Computed values

Crystal & Space group & Case & Method & Mean atomic volume [Å3/atom] & measured \\
\hline
gurimite (Ba3V2O8) & - & - & TM & 15.7 & volume = 15.88 Å³/atom (diffraction) \\
TiMoSi2 & C2/m & - & DFT-PBEsol & 14.2 & - \\
LuMoO4Br & P-1 & +0.8% uniaxial strain along [001] & DFT-HSE06 & 17.4 & - \\
HfRuIrGa & F-43m & - & PET-OMAD-S (machine-learned potential) & 15.1 & - \\
WSTe & R3m & under biaxial strain of -0.5% in the (0001) plane & optB88-vdW & 21.8 & - \\
LiAg2NbS4 & P-42m & - & PBE0 & 28.2 & - \\
chalcopyrite ZnSiAs2 & - & P = 1 GPa & DFT-r2SCAN & 21.2 & - \\
RbCsZn2As2 & P-3m1 & - & DFT-PBEsol & 28.8 & - \\
Cs2KAl3Bi3H3 & R3 & - & TM & 28.0 & - \\
V3Cu2 & I4/mmm & - & r2SCAN+D3(BJ) & 12.3 & - \\
SrTa2S5O & Cm & uniaxial [001] strain of +2% & DFT-PBEsol & 21.8 & - \\
Ge7C9 & P3m1 & - & DFT-PBEsol & 11.3 & - \\
ZrV3C4 & Pmm2 & - & vdW-DF-C09 & 12.3 & - \\
InGaAlAs3 & Cc & - & DFT-PBEsol & 24.4 & - \\
Sr2LuSbO6 & C2/m & - & MS0 & 13.9 & - \\
LiCoNiGe & F-43m & - & DFT-PBEsol & 10.7 & - \\
Sn2HfSiO8 & Cmmm & - & r2SCAN+rVV10 & 11.0 & - \\
VFe3 & I4/mmm & - & MACE-MPA-0 (machine-learned potential) & 11.6 & - \\
MgZn3S4 & Pm & - & vdW-DF3-opt1 & 20.1 & - \\
InAl3N3P & Pm & under biaxial strain of -2.25% in the (001) plane & SevenNet-0+D3(BJ) (machine-learned potential) & 13.5 & - \\
NaO3 & Imm2 & - & DFT-HSE06 & 12.8 & volume = 13.33 Å³/atom (diffraction) \\
CsYW2O8 & P-3m1 & - & PET-MAD-S 1.6 (machine-learned potential) & 21.4 & - \\
zinc-blende GaAs & F-43m & +1.5% uniaxial strain along [001] & DFT-PBEsol & 22.8 & unstrained GaAs (F-43m): volume = 22.59 Å³/atom (diffraction) \\
ordered Na1.5Li0.5O & P-4m2 & - & DFT-r2SCAN & 12.5 & - \\
Sc2CS & I-42d & - & DFT (LDA) & 16.2 & - \\
ordered Al2S2Te0.5Se0.5 & Cm & under biaxial strain of -4.5% in the (100) plane & HSE06+D3(BJ) & 19.8 & - \\
ordered Cd0.2Zn0.8Se0.8Te0.2 & Cm & - & DFT-r2SCAN & 25.0 & - \\
HfTi3P4 & Pm-3m & - & PET-OMAD-S (machine-learned potential) & 15.7 & - \\
Li4CuSi & P4/mmm & - & PET-OMat-S (machine-learned potential) & 18.6 & - \\
B2AsSb & R3m & - & DFT (LDA) & 15.4 & - \\
TiMo3 & P4/mmm & - & r2SCAN+D3(BJ)-ATM & 15.4 & - \\
4H-SiC & P63mc & P = 7.5 GPa & GFN1-xTB (tight binding) & 10.9 & SiC (51-layer polytype, R3m) at ambient pressure: volume = 10.34 Å³/atom (diffraction) \\